Calculated properties

Within PBEsol, Ti2TaNbNi2Si10 in I4/mmm, no. 139 is found to have a B_0 of 144 GPa.
CsPo in Pbam was studied in r2SCAN, where its cell volume per atom equals 48.6 Å3/atom.
Nb2CoAl4 in Cm, no. 8 (magnetic moments reversed on every other (010) plane) was studied in HSE06, where its near-Fermi-level density of states (DOS, window half-width ≈ 0.4 eV) equals 0.240 states/eV per atom and its largest atomic spin magnetic moment equals 1.826 μB.
Pd2Pb in P6_3/mmc, no. 194 was studied in PET-OMat-S (machine-learned potential) (remark: without LO-TO splitting), where its maximum zone-center phonon frequency (no LO-TO splitting) equals 157 cm⁻¹.
Within PET-MAD-S 1.6 (machine-learned potential), CsAsF4 in C2 is found to have a B_0 of 18 GPa.
Within HSE06+D3, carbon disulfide (CS2) in P4_2/mnm, no. 136 (under biaxial strain of +0.75% in the (001) plane) is found to have a cell volume per atom of 31.2 Å3/atom.
La2CuIrAs2O2 in P-4m2, no. 115 was studied in PBEsol, where its heat of formation equals -1.82 eV/atom.
In experiments on Ag3AsS3 (R3c), the volume is 20.83 Å³/atom (35 K, diffraction). Ag3AsS3 in R3c was studied in MACE-MPA-0 (machine-learned potential), where its cell volume per atom equals 22.4 Å3/atom.